Calculated properties

C15 HfMo₂, Nb-for-Hf substitution, 1 in 8
functional: DFT (PBEsol)
substitution energy: 0.7 eV

Hf2Zr2CN3 (R-3m), neutral C vacancy, 32-atom cell
functional: DFT (PBE)
density of states within about 0.4 eV of the Fermi level: 0.302 states/eV per atom

Ga₂PSb (#160), Cd-for-Ga substitution (next to 1 P and 3 Sb), 25% Cd
functional: DFT-LDA
density of states within about 0.4 eV of the Fermi level: 0.173 states/eV per atom

rock-salt tin telluride, (001) slab, 18.9 Å film
functional: DFT (PBE)
calculated band gap: 0.5 eV
measured: bulk SnTe (rock-salt, Fm-3m): band gap 0.3 eV (0 K, direct)

CaH₂GeO₄ (#122)
functional: MACE-MPA-0 (machine-learned potential)
volume: 11 Å³/atom

thorium monoantimonide (#225)
functional: r2SCAN+rVV10
volume: 32 Å³/atom
measured: volume 31.52 Å³/atom (diffraction)

cerium lanthanum telluride CeLaTe₆ (#38), 2D form, 2 layers
functional: PBE+D3(BJ)
work function: 4.8 eV

zinc indium aluminum oxide ZnInAlO₄ (#160), (112̄0) slab, 4.9 Å film
functional: SevenNet-l3i5 (machine-learned potential)
surface energy: 1.1 J/m2

PbGe2 (P-6m2)
functional: PET-OMat-S (machine-learned potential)
energy of formation: 0.2 eV/atom

palladium copper oxide PdCu₂O₄ (#15), neutral Pd vacancy, 28-atom cell
functional: DFT (PBEsol)
mean outward shift of the defect site's first shell of neighbours: 0.214 Å
largest shift of a host atom: 0.251 Å

barium zirconium tin oxide Ba₂ZrSnO₆ (#123)
functional: DFT (PBEsol)
volume: 14 Å³/atom

Pt-Ni compound PtNi₂ (#139)
functional: DFT (PBEsol)
net moment: 0.5 μB/atom

Fe3Co, (010) film, about 8 Å thick ({110} on the underlying cubic axes)
functional: DFT (PBE)
net moment: 2.4 μB/atom

Y3Lu2AlO9 (P31m)
functional: DFT (PBE)
energy of formation: -3.4 eV/atom

SiO2 (P1), Ag substituting for Si (site 4 of 4), 1 in 8
functional: DFT (PBEsol)
remark: doubtful: it includes the strain energy of another functional's geometry
substitution energy: 11.6 eV

lanthanum oxide (#12), N-for-O substitution (12-fold site), under -4.5% of biaxial strain in the (11-20) plane, 1 in 15
functional: HSE06 hybrid DFT
remark: doubtful
calculated widest gap near the Fermi level: 2.112 eV
measured: undoped La2O3 (P-3m1): band gap 5.5 eV

Sb₂SeTe₂ (#160), 2D form, 1 layer
functional: vdW-DF-cx
calculated band gap: 0.8 eV
measured: bulk Sb2SeTe2 (R-3m): band gap 0.34 eV (296 K, optical transmission)

LuPd3 (Pm-3m), neutral Pd vacancy, 32-atom cell
functional: DFT (PBEsol)
remark: doubtful
density of states within about 0.4 eV of the Fermi level: 0.475 states/eV per atom

zinc-blende InP (F-43m), (110) surface, 12.6 Å film
functional: SevenNet-l3i5 (machine-learned potential)
surface energy: 0.6 J/m2
measured: surface energy 0.86 J/m² (single crystal, (110) face, indentation bend fracture)

tantalum tungsten sulfide Ta₂WS₆ (#8), 2D form, 1 layer
functional: PBE+D3(BJ)
energy of formation: -1.0 eV/atom

vanadium tantalum niobium carbide VTaNbC₃ (#44), (010) slab, 8.8 Å film
functional: DFT (PBE)
mean distance to the nearest neighbour: 2.092 Å
distance between the film's outermost nuclei: 6.713 Å
shortest distance between two atoms: 1.978 Å

rhombohedral boron nitride, 2D form, 1 layer
functional: r2SCAN+rVV10
calculated smallest direct gap: 5.366 eV
measured: BN (hexagonal (layered), P63/mmc): smallest direct gap 6.42 eV (film, 300 K, photocurrent excitation spectroscopy)

VMoN2 (P-3m1), (10-10) surface, 4.9 Å film
functional: DFT-LDA
work function: 5.0 eV

Hf2SnSiO8 (I-4m2)
functional: DFT (PBEsol)
energy of formation: -2.9 eV/atom